We ran r2SCAN on tetragonal InNi₂La₂ in P4/mbm, no. 127 and found that its plasma frequency is 3.7 eV, its ⟨v_F²⟩^(1/2) is 0.41 ×10⁶ m/s, its N_↑(E_F) + N_↓(E_F) is 0.69 per eV per atom, its electron-phonon coupling parameter λ_ep is 0.71, its transport electron-phonon coupling constant is 0.74 and its phonon energy at which the cumulative transport electron-phonon coupling reaches half its total is 8.3 meV. As measured, InNi2La2 (P4/mbm) has an electron–phonon coupling constant of 0.46 (single crystal, by McMillan's formula, McMillan equation).
We ran PBEsol+SOC on rhombohedral Zr₂NaAsTe₂ in R3̄m, no. 166 and found that its plasma energy ħω_p along a is 3.4 eV and its c-axis plasma frequency is 0.97 eV.
When tetragonal Co₂TbSi₂ in I4/mmm, no. 139 is calculated with r2SCAN, the plasma energy ħω_p along a is 3.5 eV and the c-axis plasma frequency is 5.1 eV.
When tetragonal Nb₄BaO₆ in P4/mmm, no. 123 is calculated with r2SCAN, the plasma frequency is 3.3 eV, the ⟨v_F²⟩^(1/2) is 0.52 ×10⁶ m/s, the N_↑(E_F) + N_↓(E_F) is 0.20 per eV per atom, the electron-phonon coupling parameter λ_ep is 0.26, the transport electron-phonon coupling constant is 0.30 and the phonon energy at which the cumulative transport electron-phonon coupling reaches half its total is 29 meV.
When tetragonal CuNb₄Si in P4/mcc, no. 124 is calculated with r2SCAN, the plasma frequency is 3.2 eV, the ⟨v_F²⟩^(1/2) is 0.27 ×10⁶ m/s, the N_↑(E_F) + N_↓(E_F) is 0.88 per eV per atom, the electron-phonon coupling parameter λ_ep is 0.67, the transport electron-phonon coupling constant is 0.68 and the phonon energy at which the cumulative transport electron-phonon coupling reaches half its total is 16 meV.
We ran r2SCAN on rhombohedral Ru₃NiY₂ in R3̄m, no. 166 and found that its plasma frequency is 3.4 eV, its ⟨v_F²⟩^(1/2) is 0.42 ×10⁶ m/s, its N_↑(E_F) + N_↓(E_F) is 0.43 per eV per atom, its electron-phonon coupling parameter λ_ep is 0.50, its transport electron-phonon coupling constant is 0.40 and its phonon energy at which the cumulative transport electron-phonon coupling reaches half its total is 15 meV.
We ran r2SCAN on tetragonal Sn₃NiBa in I4mm, no. 107 and found that its plasma frequency is 4.2 eV, its ⟨v_F²⟩^(1/2) is 0.66 ×10⁶ m/s, its N_↑(E_F) + N_↓(E_F) is 0.40 per eV per atom, its electron-phonon coupling parameter λ_ep is 0.33, its transport electron-phonon coupling constant is 0.33 and its phonon energy at which the cumulative transport electron-phonon coupling reaches half its total is 12 meV.
We ran r2SCAN on tetragonal CdEr₂Ge₂ in P4/mbm, no. 127 and found that its plasma frequency is 3.1 eV, its ⟨v_F²⟩^(1/2) is 0.54 ×10⁶ m/s, its logarithmic average phonon frequency ω_log is 12 meV, its Allen–Dynes root-mean-square phonon frequency ω_2 is 15 meV, its Eliashberg function moment 2∫ω α²F(ω) dω is 65 meV² and its median phonon energy weighted by α²F(ω)/ω is 13 meV.
We ran PBEsol+SOC on tetragonal GaPt₅Ti in P4/mmm, no. 123 and found that its plasma frequency is 3.6 eV, its ⟨v_F²⟩^(1/2) is 0.45 ×10⁶ m/s, its logarithmic average phonon frequency ω_log is 13 meV, its Allen–Dynes root-mean-square phonon frequency ω_2 is 16 meV, its Eliashberg function moment 2∫ω α²F(ω) dω is 46 meV² and its median phonon energy weighted by α²F(ω)/ω is 13 meV.
We ran PBEsol+SOC on tetragonal Hf₃Se₂ in I4/mmm, no. 139 and found that its plasma frequency is 3.5 eV, its ⟨v_F²⟩^(1/2) is 0.55 ×10⁶ m/s, its logarithmic average phonon frequency ω_log is 11 meV, its Allen–Dynes root-mean-square phonon frequency ω_2 is 13 meV, its Eliashberg function moment 2∫ω α²F(ω) dω is 51 meV² and its median phonon energy weighted by α²F(ω)/ω is 10 meV.
We ran r2SCAN on Nb3AlC2 in P63/mmc and found that its plasma frequency is 2.4 eV, its ⟨v_F²⟩^(1/2) is 0.33 ×10⁶ m/s, its N_↑(E_F) + N_↓(E_F) is 0.26 per eV per atom, its electron-phonon coupling parameter λ_ep is 0.40, its transport electron-phonon coupling constant is 0.38 and its phonon energy at which the cumulative transport electron-phonon coupling reaches half its total is 27 meV.
When CuAu3 in Pm-3m is calculated with PBEsol+SOC, the plasma frequency is 6.4 eV, the ⟨v_F²⟩^(1/2) is 0.88 ×10⁶ m/s, the logarithmic average phonon frequency ω_log is 8.8 meV, the Allen–Dynes root-mean-square phonon frequency ω_2 is 11 meV, the Eliashberg function moment 2∫ω α²F(ω) dω is 26 meV² and the median phonon energy weighted by α²F(ω)/ω is 10 meV.
When CaZn4 in I4/mmm is calculated with r2SCAN, the plasma frequency is 7.4 eV, the ⟨v_F²⟩^(1/2) is 0.90 ×10⁶ m/s, the logarithmic average phonon frequency ω_log is 10 meV, the Allen–Dynes root-mean-square phonon frequency ω_2 is 14 meV, the Eliashberg function moment 2∫ω α²F(ω) dω is 110 meV² and the median phonon energy weighted by α²F(ω)/ω is 10 meV.
We ran PBEsol+SOC on tetragonal MoW₃ in I4/mmm, no. 139 and found that its plasma energy ħω_p along a is 7.1 eV and its c-axis plasma frequency is 6.7 eV.
We ran PBEsol on Fe7Co in Im-3m and found that its ħω_p (majority spin) is 4.9 eV, its majority-spin electronic density of states N_↑(E_F) is 0.69 per eV per atom, its majority-spin electron–phonon coupling constant λ is 0.24, its transport e-ph coupling strength of majority-spin electrons is 0.29, its ħω_p (minority spin) is 3.5 eV and its Fermi-level DOS of minority-spin electrons is 0.29 per eV per atom.
We ran PBEsol+SOC on hexagonal GaAuHf in P6̄m2, no. 187 and found that its plasma energy ħω_p along a is 2.8 eV and its c-axis plasma frequency is 2.3 eV.
When trigonal IrTe₂ in P3̄m1, no. 164 is calculated with PBEsol+SOC, the plasma frequency is 4.6 eV, the ⟨v_F²⟩^(1/2) is 0.56 ×10⁶ m/s, the N_↑(E_F) + N_↓(E_F) is 0.60 per eV per atom, the electron-phonon coupling parameter λ_ep is 0.69, the transport electron-phonon coupling constant is 0.68 and the phonon energy at which the cumulative transport electron-phonon coupling reaches half its total is 11 meV. Measurements on it find a plasma energy of 4.84 eV (single crystal, in the basal plane, 300 K, reflectance).
When tetragonal AuLaSb₂ in P4/nmm, no. 129 is calculated with PBEsol+SOC, the plasma frequency is 4.0 eV, the ⟨v_F²⟩^(1/2) is 0.60 ×10⁶ m/s, the N_↑(E_F) + N_↓(E_F) is 0.43 per eV per atom, the electron-phonon coupling parameter λ_ep is 0.48, the transport electron-phonon coupling constant is 0.63 and the phonon energy at which the cumulative transport electron-phonon coupling reaches half its total is 11 meV.
When TiNiIrZn in I-4m2 is calculated with r2SCAN, the plasma energy ħω_p along a is 2.2 eV and the c-axis plasma frequency is 7.4 eV.
When B2 AlIr in Pm3̄m, no. 221 is calculated with r2SCAN, the plasma frequency is 4.4 eV, the ⟨v_F²⟩^(1/2) is 0.74 ×10⁶ m/s, the N_↑(E_F) + N_↓(E_F) is 0.18 per eV per atom, the electron-phonon coupling parameter λ_ep is 0.09, the transport electron-phonon coupling constant is 0.06 and the phonon energy at which the cumulative transport electron-phonon coupling reaches half its total is 15 meV.
When tetragonal AgTi₂ in I4/mmm, no. 139 is calculated with r2SCAN, the plasma frequency is 4.0 eV, the ⟨v_F²⟩^(1/2) is 0.45 ×10⁶ m/s, the N_↑(E_F) + N_↓(E_F) is 0.52 per eV per atom, the electron-phonon coupling parameter λ_ep is 0.30, the transport electron-phonon coupling constant is 0.31 and the phonon energy at which the cumulative transport electron-phonon coupling reaches half its total is 16 meV.
When orthorhombic CuSi in Immm, no. 71 is calculated with r2SCAN, the plasma energy ħω_p along a is 6.7 eV, the ω_p (E ∥ b) is 6.7 eV and the c-axis plasma frequency is 6.3 eV.
When orthorhombic RhNi₂Ca₂ in Immm, no. 71 is calculated with r2SCAN, the plasma frequency is 3.5 eV, the ⟨v_F²⟩^(1/2) is 0.47 ×10⁶ m/s, the N_↑(E_F) + N_↓(E_F) is 0.39 per eV per atom, the electron-phonon coupling parameter λ_ep is 0.14, the transport electron-phonon coupling constant is 0.15 and the phonon energy at which the cumulative transport electron-phonon coupling reaches half its total is 16 meV.
We ran PBEsol+SOC on rhombohedral Ir₂RhSc₄ in R3̄m, no. 166 and found that its plasma frequency is 3.4 eV, its ⟨v_F²⟩^(1/2) is 0.38 ×10⁶ m/s, its N_↑(E_F) + N_↓(E_F) is 0.55 per eV per atom, its electron-phonon coupling parameter λ_ep is 0.24, its transport electron-phonon coupling constant is 0.24 and its phonon energy at which the cumulative transport electron-phonon coupling reaches half its total is 18 meV.